DFT results

Q: What does PBEsol give for the lithium cadmium tin bromide Li2CdSnBr6 (R3) (-0.75% (10-10) biaxial strain)?
A: The cell volume per atom is 26.5 Å³ per atom.

Q: What does r2SCAN give for intermetallic YNi3Cu2 (P6/mmm)?
A: The lattice parameter a is 4.908 angstrom, the unit cell dimension c is 3.925 angstrom, the D_calc is 7.952 g/cc and the average nearest-neighbor distance is 2.489 angstrom.

Q: What does PET-OMat-S (machine-learned potential) give for the potassium neodymium selenide KNdSe2 (R-3m)?
A: The cell volume per atom is 31.6 Å³ per atom.

Task: estimate the BEEF-vdW result for Ba2Ga4Te3Se5 (Pm).
Answer: harmonic mean of the directional hole effective masses 0.803 m_0 and ΔE_mix vs. Cccm BaGa2Te4 and Cccm BaGa2Se4 10.75 meV atom⁻¹

Task: estimate the EAM (force field) result for ZrPd3 (Pm-3m) (remark: without LO-TO splitting).
Answer: highest optical phonon frequency at Γ 211 cm⁻¹

Task: estimate the PBEsol+SOC result for Ti3Cu4 (I4/mmm) (+2% biaxial strain in the (001) plane).
Answer: density of states N(E) averaged over approximately EF ± 0.2 eV 0.545 states/eV per atom, maximum spin magnetic moment on a single atom 0.242 μB and maximum absolute local orbital moment 0.003 μB
In experiments on unstrained Ti3Cu4 (I4/mmm), the ordered moment is 0.17 μB (single crystal, for Ti, 5 K, single-crystal neutron diffraction).

Q: What does PBEsol give for the rubidium potassium hydride Rb4KH5 (R-3m)?
A: The cell volume per atom is 25.2 Å³ per atom.

Task: estimate the r2SCAN result for GaAl2N3 (P3m1) (at 1.5 GPa).
Answer: lowest q = 0 optical phonon frequency ν_opt (minus sign if imaginary) 149.6 cm⁻¹, average κL at room temperature 147.7 W/(m·K), κph(300 K) perpendicular to the c axis 176.6 W/(m·K), κL,c(300 K) 90.04 W/(m·K) and Tr(κL)/3 at room temperature with zero isotopic mass variance 156.7 W/(m·K)

Q: What does LDA give for aluminum vanadate (AlVO4) (Cmcm)?
A: The incompressibility is 120 GPa.

Q: What does rVV10 give for LiZnN (F-43m)?
A: The calculated direct gap Eg,dir is 0.424 eV.
When LiZnN (F-43m) is measured, the band gap is 1.98 eV (photoacoustic spectroscopy).

Task: estimate the DSH+SOC result for Cd2SeS (Cmmm).
Answer: calculated energy band gap 2.39 eV

Q: What does HSE06 give for intermetallic SrMg6Ga2 (P4/mmm)?
A: The incompressibility is 39 GPa.

Task: estimate the AM05 result for the magnesium mercury sulfide MgHgS2 (I-42d).
Answer: harmonic mean of the directional hole effective masses 0.425 m_0

Task: estimate the r2SCAN+rVV10 result for Sr2CaWO6 (C2/m).
Answer: electron effective mass 0.99 m_0

Q: What does LDA give for intermetallic Mn3Co (Pm-3m) (remark: doubtful)?
A: The lowest q = 0 optical phonon frequency ν_opt (minus sign if imaginary) is 141.7 cm⁻¹.

Task: estimate the r2SCAN result for Ga3P2As (I-4m2) (-1% (001) biaxial strain).
Answer: cell volume per atom 20.8 Å³ per atom

Q: What does SCAN+rVV10 give for TeO2 (P42/mbc)?
A: The cell volume per atom is 15.9 Å³ per atom.
When TeO2 (P41212) is measured, the volume is 14.66 Å³/atom (diffraction).

Q: What does HISS give for Fr3OBr (P6_3/mmc)?
A: The calculated energy band gap is 2.81 eV.

Q: What does rVV10 give for Hf3Pt2SSe9 (P3m1) (using the Hf3Zr2SSe9 cell parameters)?
A: The calculated direct gap Eg,dir is 1.020 eV.

Q: What does HSE06 give for the scandium aluminum germanide Sc2Al3Ge (R-3m)?
A: The density of states N(E) averaged over approximately EF ± 0.2 eV is 0.251 states/eV per atom, the Hill shear modulus is 72.86 GPa, the Young's modulus (Voigt–Reuss–Hill average) is 174.1 GPa, the stiffness matrix element C11 is 189.3 GPa, the stiffness matrix element C12 is 49.52 GPa and the stiffness matrix element C13 is 48.73 GPa.

Task: estimate the r2SCAN result for the indium aluminum antimonide InAl6Sb7 (R3m).
Answer: stiffness matrix element C13 27.63 GPa, stiffness matrix element C33 106.9 GPa, stiffness matrix element C44 27.20 GPa, Voigt-Reuss-Hill Poisson ratio ν_VRH 0.260, calculated Vickers hardness (empirical relation) 4.647 GPa and longitudinal wave speed cL in a polycrystal 4.627 km s⁻¹

Task: estimate the PBEsol+D3(BJ) result for Li2HgSiSe2Te2 (Fmm2) (remark: without LO-TO splitting).
Answer: highest optical phonon frequency at Γ 448 cm⁻¹

Q: What does MACE-MPA-0 (machine-learned potential) give for CrGeS2 (R-3m) (remark: not the ground state)?
A: The cell volume per atom is 18.7 Å³ per atom.

Task: estimate the r2SCAN+rVV10 result for InSbO3 (R3m) (at 4.5 GPa).
Answer: cell volume per atom 14.8 Å³ per atom